Task: estimate the HSE result for HgN2 (space group #12) (remark: doubtful: it includes the strain energy of another functional's geometry).
Answer: formation energy 0.07 eV/atom

Q: What does r²SCAN give for Au3In (space group Pmmn) (at 9 GPa) (remark: without LO-TO splitting)?
A: The highest zone-center phonon is 176 cm-1.

Q: What does SevenNet-l3i5 (machine-learned potential) give for GaInMg2 (space group #123)?
A: The formation energy is -0.10 eV/atom.

Task: estimate the DFT-LDA result for Ru2TaZr (space group #123) (remark: doubtful).
Answer: mean Fermi velocity 3.346 10⁵ m/s

Q: What does HSE give for CaBaTe2 (space group #166)?
A: The volume is 37.8 Å³/atom.

Q: What does r²SCAN give for MgP3 (space group #166) (using the AlP3 cell parameters)?
A: The computed band gap is 0.00 eV.

Task: estimate the SevenNet-0 (machine-learned potential) result for KGeO2H (space group #63) (remark: without LO-TO splitting).
Answer: highest zone-center phonon 1984 cm-1

Task: estimate the r²SCAN result for Ag2RuBr6 (space group Fm-3m) (on the lattice of K2RuBr6).
Answer: density of states within about 0.2 eV of the Fermi level 0.510 states/eV per atom, spin polarisation near the Fermi level -100 % and largest spin moment on one atom 1.432 μB

Task: estimate the AM05 result for CaMgBa2Se4 (space group #10).
Answer: volume 28.9 Å³/atom

Q: What does HSE give for KCsBr2 (space group #166) (pressure: 1 GPa)?
A: The change in volume is -6.646 %.

Q: What does DSH give for spinel Ga2ZnO4 (space group #227)?
A: The computed band gap is 5.77 eV.

Q: What does HSE give for NaK2N9 (space group #12) (remark: doubtful: it includes the strain energy of another functional's geometry)?
A: The energy of mixing from KN3 and NaN3 in the R-3m structure is 6.280 meV/atom.

Q: What does r²SCAN give for Zr2HfSc9 (space group #71)?
A: The volume is 24.0 Å³/atom.

Task: estimate the HSE result for TiCu2Ag2Se4 (space group #121) (using the Ag2Cu2TiS4 cell parameters) (remark: without LO-TO splitting).
Answer: highest zone-center phonon 365 cm-1

Task: estimate the HSE result for PtPdSi2 (space group #31) (using the CoPtSi2 cell parameters).
Answer: computed band gap 0.00 eV

Task: estimate the SevenNet-l3i5 (machine-learned potential) result for GaLaF6 (space group #225).
Answer: shear modulus (Hill average) 28.92 GPa, Young's modulus (Hill average) 77.86 GPa, elastic constant C11 197.9 GPa, elastic constant C12 27.56 GPa, elastic constant C44 11.14 GPa and Poisson's ratio (Hill average) 0.346

Task: estimate the GGA-PBEsol result for SnSrS2 (space group #6) (remark: doubtful: the gap is so narrow that the bands may be inverted).
Answer: hole mass (harmonic mean over directions) 0.086 m_e

Task: estimate the GGA-PBEsol result for ScYSe2 (space group #160).
Answer: bulk modulus 88 GPa

Q: What does r2SCAN+rVV10 give for VHf2S3Se3 (space group #156)?
A: The magnetic moment is 0.12 μB/atom.

Q: What does M11 give for yavapaiite-type BaGeP2O8 (space group C2/m)?
A: The computed band gap is 11.89 eV.

Q: What does HSE give for MgZnO2 (space group P63mc) (at 3 GPa)?
A: The computed smallest direct gap is 3.494 eV.
Experimentally, MgZnO2 (alloy, P63mc) has a band gap of 4.5 eV (film).

Task: estimate the GGA-PBEsol result for AgPdRhHf (space group #47).
Answer: formation energy -0.62 eV/atom

Q: What does HSE give for GaRh2Mg (space group #225)?
A: The density of states within about 0.2 eV of the Fermi level is 0.219 states/eV per atom and the mean Fermi velocity is 10.65 10⁵ m/s.

Task: estimate the r²SCAN result for Sr4AgAu3P2Sb2 (space group Imm2).
Answer: density 7.239 g/cm³, mean distance to the nearest neighbour 2.859 Å, lattice constant a 4.567 Å, lattice constant b 17.22 Å, lattice constant c 7.903 Å and mean distance from Ag to its 3 nearest neighbours 2.630 Å